Computed values

Crystal & Space group & Case & Functional & Remark & Result & lab value \\
\hline
β-Ge₃N₄ & - & neutral Ge vacancy, 28-atom supercell & PBEsol & - & net μ_spin per cell 4 μB; maximum local spin moment 0.733 μB & - \\
BN & P-6m2 & - & LDA & - & cell volume per atom 8.7 Å³ per atom & BN (F-43m): volume = 5.91 Å³/atom (diffraction) \\
TaW₂ & P-3m1 & (10-10)-oriented surface, film thickness 7.9 Å & PBE & - & surface energy γ 3.38 J m⁻² & - \\
AlAs & - & (1 1 0)-oriented surface, film thickness 14.1 Å & PBEsol & - & surface energy γ 0.82 J m⁻² & - \\
Hf₅Zr & P-6m2 & - & PBE & doubtful: it includes the strain energy of another functional's geometry & mixing energy relative to Zr and Hf in the P6/mmm structure -10.88 meV/atom & - \\
Nb2Mo2SSe7 & P3m1 & Sb substituting for Nb (next to 3 S and 3 Se), 25% Sb & PBE+D3(BJ) & - & unit-cell edge length a 3.353 angstrom; c-axis length 25.31 angstrom; average distance from the impurity site to the 6 nearest atoms 2.713 angstrom; change in average atomic volume 2.118 % & - \\
Ga₂Al₂SiO₈ & Cm & substitutional Hg on the Al site (6-fold site), 1-in-4 replacement & MACE-MPA-0 (machine-learned potential) & - & substitution energy E_sub 8.61 eV & - \\
WMo & Cmmm & (010) surface, 6.7 Å film & PBE & doubtful: it includes the strain energy of another functional's geometry & surface energy γ 3.18 J m⁻² & - \\